Computed values

Crystal	Space group	System	Theory	Result	measured
Mg8PSe7	Immm	close pair	PBEsol+D3(BJ)	calculated widest gap near the Fermi level 1.479 eV; calculated gap between filled and empty levels 1.479 eV	-
PtSeS	P2/m	-	HSE06+D3	density 8.251 g/cm³; mean distance to the nearest neighbour 2.408 Å; lattice constant a 6.240 Å; lattice constant b 3.602 Å; lattice constant c 11.14 Å; β of the conventional cell 100.3 °	-
MgYCo3Cu	R3m	-	SevenNet-l3i5 (machine-learned potential)	volume 14.6 Å³/atom	-
rhombohedral Zn₂GeO₄	R3̄, no. 148	-	DD-RSH-CAM+SOC	calculated band gap 6.20 eV	band gap 4.4 eV (powder, diffuse reflectance)